Co2NiSi6 (space group I4/mmm) by r²SCAN => density of states within about 0.2 eV of the Fermi level 0.235 states/eV per atom
CaOsO₂Te (space group #123) by SevenNet-0 (machine-learned potential) (remark: without LO-TO splitting) => highest zone-center phonon 377 cm⁻¹
TiF₂ (space group #225) by PBE => volume 11.7 Å³ per atom; vs experiment: volume = 11.42 Å³/atom (diffraction)
PdZn3 (space group P-6m2) by PBEsol => elastic Debye temperature 288.7 K
LaGdO₂S (space group #156), +1.5% [112̄0] uniaxial strain by PBE => largest spin moment on one atom 6.773 μB, energy relative to the unstrained cell 1.494 meV/atom, uniaxial stress, positive in tension 1.801 GPa
La₄LuSc₃O₁₂ (space group #2), +2% [001] uniaxial strain by PBEsol => electron effective mass 1.40 electron masses
CoPSe₃ (space group #148) by LDA (remark: doubtful: it includes the strain energy of another functional's geometry) => formation energy -0.20 eV per atom
orthorhombic V₂O₅ (space group #59) by PBE0 => calculated band gap 4.08 eV; vs experiment: band gap = 2.17 eV
ordered Ga₀.₆₂₅Al₀.₃₇₅N (space group #8), ordered Cm structure with 50% unlike-atom pairs by PBE => volume 11.3 Å³ per atom
ordered In₀.₄Ga₀.₆P (space group #160) by optB88-vdW => electron effective mass 0.08 electron masses
PbZrO₃ (space group #99), biaxial ε∥ = -1%, (001) plane by HSE06@PBE => calculated band gap 3.16 eV
MoS₂, 2D sheet, with the lattice vectors of MoSe₂ by PET-OMAD-S (machine-learned potential) => lowest optical phonon at the zone centre (negative if imaginary) 253.9 cm⁻¹
Eu3GaO (space group Pm-3m) by SevenNet-0 (machine-learned potential) => lowest optical phonon at the zone centre (negative if imaginary) 46.97 cm⁻¹
ordered W₀.₅Mo₀.₅O₃ (space group #123) by PBE => volume 14.0 Å³ per atom
GeSi3 (space group P-4m2) by PBE => lattice constant a 3.920 Å, lattice constant c 5.537 Å, density 3.061 g/cm³, mean distance to the nearest neighbour 2.390 Å, shortest distance from Ge to its first shell of neighbours 2.420 Å, longest distance from Ge to its first shell of neighbours 2.420 Å
PbHf₂W₂S₆ (space group #123) by PBEsol => formation energy -0.71 eV per atom
InAsN₂ (space group #115) by PBEsol => density of states within about 0.2 eV of the Fermi level 0.249 states/eV per atom, mean Fermi velocity 6.350 10⁵ m/s
HfSiC₂ (space group #160) by revPBE (remark: doubtful) => hole mass (harmonic mean over directions) 1.379 m_e
Nb₃Co (space group #223) by PET-OMat-S (machine-learned potential) => bulk modulus 182 GPa
wurtzite LiF (space group #186) by LDA => formation energy -3.17 eV per atom; vs experiment: LiF (Fm-3m): formation enthalpy = -612 kJ/mol (standard enthalpy)
ordered AlAs₀.₅Sb₀.₅ (space group #115), biaxial ε∥ = +2%, (001) plane by PBEsol0 => calculated band gap 1.88 eV
Al₆P₂As₃Sb (space group #8), -0.8% [001] uniaxial strain by GFN1-xTB (tight binding) => lowest optical phonon at the zone centre (negative if imaginary) 45.22 cm⁻¹
ordered CdS₀.₅Se₀.₅ (space group #24) by PET-OMAD-S (machine-learned potential) => volume 26.4 Å³ per atom
zinc-blende BeSe (space group F-43m) by GW (G0W0 from LDA) => calculated smallest direct gap 5.600 eV; vs experiment: smallest direct gap = 5.5 eV (zincblende, direct gap at zone centre)
Mg2InAl3O8 (space group Cm), -2.4% biaxial strain in the (100) plane, other dimensions held by PBEsol+D3(BJ) => hole mass (harmonic mean over directions) 3.687 m_e
ordered Mg₀.₂Cd₀.₈O (space group #166) by PBE => volume 12.9 Å³ per atom
TiMoN₂F₄ (space group #38) by PET-MAD-S 1.6+D3(BJ) (machine-learned potential) (remark: without LO-TO splitting) => highest zone-center phonon 1101 cm⁻¹
In₂GaSb₃ (space group #119) by PBEsol (remark: doubtful: it includes the strain energy of another functional's geometry) => formation energy -0.07 eV per atom
Hg5S3Se2 (space group R3m) by PET-MAD-S 1.6 (machine-learned potential) => lowest optical phonon at the zone centre (negative if imaginary) 17.13 cm⁻¹
Sn2S3Se (space group Pmc21), +2.4% uniaxial strain along [010] by PBE+D3(BJ) => electron effective mass 0.34 electron masses
ordered W₀.₈Mo₀.₂C (space group #8) by PBEsol => calculated band gap 0.00 eV
PbCdCl₄ (space group #10) by GLLB-SC => calculated smallest direct gap 5.612 eV